Computed values

lanthanum tantalum silicide LaTaSi$_3$ (space group No. 194)
functional: HSE06
D(E) averaged from about 0.2 eV below to about 0.2 eV above E$_F$: 0.317 states/eV per atom

CrSi2-type niobium digermanide
functional: PET-MAD-S 1.6 (machine-learned potential)
remark: without LO-TO splitting
highest phonon wavenumber at q = 0 (without LO–TO splitting): 253 cm⁻¹

Sc-Zr-Rh-Zn compound ScZr$_2$Rh$_4$Zn (space group No. 166), (11$\bar{2}$0) facet, d$_{slab}$ = 11.2 Å
functional: BEEF-vdW
D(E) averaged from about 0.2 eV below to about 0.2 eV above E$_F$: 0.613 states/eV per atom

HfNiGe2 (space group P4/nmm), (100) surface, 5.7 Å film
functional: PBEsol
E$_{surf}$: 1.90 J m-2

Ba-Mg-Au compound BaMgAu, (101) thin film, ≈12-Å-thick layer with the outermost Au substituted by Ge, indices in the ordered crystal's lattice basis
functional: BEEF-vdW
D(E) averaged from about 0.2 eV below to about 0.2 eV above E$_F$: 0.701 states/eV per atom

Cu-Zn-Al compound CuZn$_2$Al (space group No. 139), (100) facet, d$_{slab}$ = 7.5 Å
functional: rev-vdW-DF2
remark: doubtful: it includes the strain energy of another functional's geometry
E$_{surf}$: 1.21 J m-2

thorium monoselenide (ThSe), (110) thin film, ~10 Å thick, outermost Th replaced by La
functional: v2-sregTM
D(E) averaged from about 0.2 eV below to about 0.2 eV above E$_F$: 0.691 states/eV per atom

skippenite (Bi$_2$Se$_2$Te) (space group No. 166), Mo$_\text{Bi}$, 1 of 14 replaced
functional: rVV10
calculated largest energy gap near the Fermi level: 0.203 eV
calculated E$_{gap}$ (HOMO-LUMO): 0.203 eV
measured: undoped Bi2Se2Te (alloy, R-3m): band gap = 0.25 eV (ARPES at 10-80 K)